{"formula": "chromium orthovanadate", "sg": "P-42_1m", "xc": "PBE+U", "volume [Å³ per atom]": 10.1, "experimental value": "CrVO4 (Cmcm): volume = 11.38 Å³/atom (diffraction)"}
{"formula": "copper diselenite", "sg": "C2/c", "xc": "r²SCAN+rVV10", "largest atomic moment [μB]": 0.64, "magnetisation [T]": 0.00, "lead of parallel spins over the best other order [meV per magnetic atom]": -27, "experimental value": "ordered moment = 0.52 μB (for Cu, at 6 K, by neutron diffraction, on a single crystal)"}